compound & symmetry & expt. & theory & computed band gap [eV] \\
\hline
orthorhombic CsNaTiF$_6$ & Pbcm & - & HSE & 7.06 \\
monoclinic TlBiP$_2$Se$_6$ & P2$_1$/c & band gap 1.23 eV (powder, 295 K, diffuse reflectance) & HSE & 1.82 \\
cubic Sr$_4$NiRu$_3$O$_{12}$ & Im$\bar{3}$m & - & HSE & 0.00 \\
monoclinic Ba$_3$LaAu$_4$ & Pm & - & r²SCAN & 0.00 \\
orthorhombic Ba$_2$FeScO$_5$ & Cmc2$_1$ & - & r2SCAN+U & 3.20 \\
trigonal La$_2$GeBr$_2$ & P$\bar{3}$m1 & - & HSE & 0.68 \\
GeI3Cl & Pmn21 & - & r2SCAN+rVV10 & 2.10 \\
monoclinic Fr$_2$RuO$_2$F$_4$ & C2/m & - & HSE & 3.06 \\
celestine (SrSO$_4$) & Pnma & - & HSE & 8.09 \\
tetragonal MnO$_2$ & P4$_2$/m & MnO2 (β): band gap 0.26 eV (thermal gap from intrinsic conduction, intrinsic conductivity vs temperature) & HSE & 3.17 \\
orthorhombic Sr$_7$ZrN$_6$ & Pbcn & - & HSE & 1.95 \\
CaYPd2Al4 & Amm2 & - & r²SCAN & 0.00 \\
rhombohedral ordered TiSe$_{0.5}$S$_{1.5}$ & R$\bar{3}$m & - & HSE & 0.18 \\
rhombohedral Cu$_3$NiCr$_8$S$_{16}$ & R3m & - & HSE & 0.00 \\
orthorhombic Sc$_2$ZrIr & Cmcm & - & r²SCAN & 0.00 \\
rhombohedral TlBiSe$_2$ & R$\bar{3}$m & - & HSE & 0.50 \\